Crystal, Space group, Case, experiment, Method, Remark, Result
cubic double perovskite Ba2CaMoO6, -, -, volume = 14.71 Å³/atom (diffraction), DFT (r2SCAN), -, cell volume per atom 15 Å^3/atom
CuPrSe3Sr, "Pnma, No. 62", -, -, an optimally tuned hybrid (PBE-based), 4f levels left out, calculated lowest direct band gap minus fundamental band gap from the optimally tuned hybrid 0.00 eV; tuned short-range exact-exchange mixing parameter 36.5 %; Wannier spread Ω of the orbital used for tuning 2.71 Å²
ScZr3N5, Cmcm, no spin, -, DFT (r2SCAN), -, E_f -1.9 eV atom⁻¹
CsSrI3, Pnma, -, -, DFT (r2SCAN), -, shear modulus G 8 GPa; E-modulus 21 GPa
cubic beryllium nitride, -, species: O2, -, DFT (r2SCAN), -, energy released on O2 uptake 7.85 eV per molecule; O2 mass uptake (step 1) 87.2 %
BiCoS5Y, "P2_1, No. 4", -, -, r2SCAN+rVV10, -, E_f -1.0 eV atom⁻¹
O6SnSr2W, "P-62c, No. 190", -, -, DFT (r2SCAN), -, net spin moment 0.0 μB per atom
As2S5Si, "C2, No. 5", -, -, r2SCAN+rVV10, -, crystallographic density D_x 2.75 g/cc; formation energy with respect to competing phases 66 meV atom⁻¹; cohesive energy 3.61 eV atom⁻¹
O4STi, "P2_1/c, No. 14", -, -, r2SCAN+U+rVV10, -, crystallographic density D_x 3.14 g/cc; formation energy with respect to competing phases 104 meV atom⁻¹
BiInO3, Cmc21, (001) surface, -, DFT (r2SCAN), -, surface energy per unit area 0.7 J/m^2
Ag2InGe, P21/m, -, -, DFT (r2SCAN), -, cell volume per atom 20 Å^3/atom
BiCu2Fe4LiO12, "Immm, No. 71", -, -, DFT (r2SCAN), -, "largest site-resolved magnetic moment 3.13 μ_B; magnetisation μ_0M 0.84 T; magnitude of the spin polarization at the Fermi level 61 %; lowest energy among non-FM spin configurations, referenced to FM 47.1 meV per magnetic atom"
O2PbZr2, "I4/mmm, No. 139", (001) surface plane, -, DFT (PBEsol), -, surface energy per unit area 1.2 J/m^2
CuFe5O8, "F-43m, No. 216", -, "Cu0.5Fe2.5O4 (alloy, Fd-3m): saturation moment per atom = 0.7 μB (saturation magnetization at 10 K)", r2SCAN+U+rVV10, -, "largest site-resolved magnetic moment 3.93 μ_B; magnetisation μ_0M 1.17 T; lowest energy among non-FM spin configurations, referenced to FM -125.5 meV per magnetic atom"
Mg3InN3, R3m, -, -, DFT (r2SCAN), -, crystallographic density D_x 4.05 g/cc; formation energy with respect to competing phases 51 meV atom⁻¹; cohesive energy 3.76 eV atom⁻¹
Mn6Cu3Ga, C2, -, -, DFT (r2SCAN), -, "largest site-resolved magnetic moment 3.86 μ_B; magnetisation μ_0M 0.32 T; magnitude of the spin polarization at the Fermi level 15 %; lowest energy among non-FM spin configurations, referenced to FM -85 meV per magnetic atom"